{"formula": "GaBe2C", "sg": "#166", "xc": "r2SCAN", "ρ_calc [g/cm³]": 3.83, "cohesive energy of the solid [eV atom⁻¹]": 4.48, "density of states at the Fermi energy [per eV per atom]": 0.249}
{"formula": "tetragonal silicon(IV) sulfide", "sg": "#122", "case": "bands: hse06, direction: fastest, kelvin: 300, field: 20, length: 50", "xc": "ensemble Monte Carlo (on r2SCAN's valleys corrected by HSE06)", "peak electron drift velocity [10⁷ cm/s]": 1.27, "applied field needed to bring electrons to 90% of their highest drift velocity [kV/cm]": 110, "electron velocity roll-off from the peak field E_p to 2E_p [%]": 16, "electron drift velocity at 20 kV/cm [10⁷ cm/s]": 0.37, "average carrier energy for electrons under a 20 kV/cm applied field [eV]": 0.043, "electron ⟨v⟩ over the first 50 nm travelled at F = 20 kV/cm [10⁷ cm/s]": 0.34}
{"formula": "WMoSe2S2", "sg": "Pmc21", "xc": "HSE06", "calculated VBM–CBM gap [eV]": 1.36, "expt.": "WMoSe2S2 (alloy, P63/mmc): optical gap 1.74 eV (nanostructure, UV-Vis absorbance)"}
{"formula": "RhPtLiO4", "sg": "#74", "case": "(011) face", "xc": "r2SCAN", "WF [eV]": 4.10}
{"formula": "Co4Cr2O9", "sg": "P-3c1", "xc": "HSE06", "calculated VBM–CBM gap [eV]": 3.37}
{"formula": "PdBaAs2O7", "sg": "#12", "xc": "r2SCAN+rVV10", "net magnetic moment μ [Bohr magnetons per atom]": 0.00}
{"formula": "Rh4InY3O12", "sg": "#6", "xc": "r2SCAN", "ΔH_f [eV atom⁻¹]": -2.17}
{"formula": "NbBiBa2O6", "sg": "#148", "xc": "G0W0 with spin-orbit coupling", "calculated VBM–CBM gap [eV]": 3.08, "expt.": "NbBiBa2O6 (double perovskite, R-3): band gap 2.8 eV (film, 300 K, UV-vis-NIR absorption)"}
{"formula": "rocksalt magnesia", "xc": "HSE06", "calculated smallest direct gap [eV]": 6.56, "ρ_calc [g/cm³]": 3.61, "energy relative to competing phases [meV/atom]": -1504, "expt.": "band gap 7.8 eV (rock-salt, approximate), density 3.58 g/cm³ (Irtran 5)"}
{"formula": "CoBe3Se4", "sg": "#215", "xc": "r2SCAN", "net magnetic moment μ [Bohr magnetons per atom]": 0.00}
{"formula": "YN", "sg": "F-43m", "case": "temperature: 300", "xc": "HSE06", "κ_L along c at room temperature (HSE06, phonon BTE) [W/(m·K)]": 72.28}
{"formula": "B1 scandium monoantimonide", "xc": "r2SCAN", "ΔH_f [eV atom⁻¹]": -1.12, "expt.": "formation enthalpy -224 kJ/mol (298 K, direct synthesis calorimetry)"}
{"formula": "ScAlO3", "sg": "P63/mmc", "xc": "HSE06", "calculated smallest direct gap [eV]": 6.29}
{"formula": "AgP2 (silver diphosphide)", "sg": "#14", "xc": "r2SCAN", "ρ_calc [g/cm³]": 4.96, "energy relative to competing phases [meV/atom]": 0, "cohesive energy of the solid [eV atom⁻¹]": 3.26, "expt.": "density 5.01 g/cm³"}
{"formula": "Al3Ga3OsRu2", "sg": "#129", "xc": "r2SCAN", "ρ_calc [g/cm³]": 9.08, "energy relative to competing phases [meV/atom]": 57, "cohesive energy of the solid [eV atom⁻¹]": 4.95, "density of states at the Fermi energy [per eV per atom]": 0.03}
{"formula": "Ge6W8Mo3As6Te5Se2S15", "sg": "#143", "case": "temperature: 300, mass of: Se, mass: 32.1", "xc": "Boltzmann equation in r2SCAN+rVV10, with Se's mass set to 32.1", "orientation-averaged phonon thermal conductivity at room temperature from the Boltzmann transport equation using r²SCAN and a modified mass for one element [W/(m·K)]": 31.77, "r2SCAN BTE isotope-pure κ_ph at room temperature, averaged over directions, with one element assigned a different mass [W/(m·K)]": 39.11, "mean fractional linewidth ⟨Γ/ω⟩ at room temperature from the phonon BTE (r2SCAN, one element assigned a different mass) [%]": 0.31, "relative coherence contribution to the lattice thermal conductivity at room temperature (BTE, r2SCAN, one element's mass changed) [%]": 2.10, "four-phonon contribution to the total scattering rate of heat-carrying phonons at room temperature with one element's mass modified (BTE, r2SCAN) [%]": 7.6, "mean free path Λ_50 at which the normalized cumulative κ_lat reaches 0.5 (r²SCAN BTE, one element's mass modified, T = 300 K) [nm]": 206.6}
{"formula": "VCuBaO4", "sg": "#4", "xc": "r2SCAN+U", "volume per atom [Å3/atom]": 15.8}
{"formula": "Bi2O3F", "sg": "#38", "xc": "r2SCAN+rVV10", "plasma frequency ω_p along a [eV]": 2.18, "unscreened plasma frequency along b [eV]": 2.70, "plasma frequency along the c axis [eV]": 2.27, "maximum plasma frequency over all directions [eV]": 2.70}
{"formula": "SnScS2", "sg": "#166", "xc": "r2SCAN+rVV10, from the optical spectrum", "plasma frequency ω_p of the free electrons [eV]": 4.03}
{"formula": "(Te2S2)(SO3F)2", "sg": "P-1", "xc": "HSE06+D3", "net magnetic moment μ [Bohr magnetons per atom]": 0.00}
{"formula": "Cd3Cu3Ag3Sb4S12", "sg": "#146", "case": "temperature: 300", "xc": "Boltzmann equation in PET-MAD, on a structure that the potential relaxed and DFT didn't", "mean LTC at room temperature (phonon Boltzmann equation, machine-learned force field) [W/(m·K)]": 0.49, "largest eigenvalue of the κ_l tensor at room temperature (MLIP + BTE) [W/(m·K)]": 0.52, "phonon thermal conductivity κ_ph in the direction where it is lowest, from the Boltzmann equation with an ML potential at room temperature [W/(m·K)]": 0.48, "anisotropy factor κ_lat(max)/κ_lat(min) at room temperature from the BTE with MLIP force constants": 1.08, "average lattice thermal conductivity without isotope scattering at room temperature from the Boltzmann transport equation with a machine-learned interatomic potential [W/(m·K)]": 0.50, "average phonon linewidth-to-frequency ratio at room temperature from the Boltzmann transport equation with a machine-learned interatomic potential [%]": 5.04}
{"formula": "AlGeSe", "sg": "#166", "xc": "a photodiode's simulation (drift-diffusion, with HSE06's gap and carriers and r2SCAN+rVV10's spectrum)", "remark": "for evenly absorbed light, since the calculation absorbs none", "photodiode f_3dB [GHz]": 34.22, "photodiode saturation current density [A/cm²]": 9997.5}
{"formula": "VSc3O", "sg": "#123", "xc": "r2SCAN", "shear modulus G [GPa]": 58, "modulus of elasticity [GPa]": 145}
{"formula": "Nd4NiMn3O12", "sg": "P-1", "xc": "r2SCAN+U", "ΔH_f [eV atom⁻¹]": -2.88}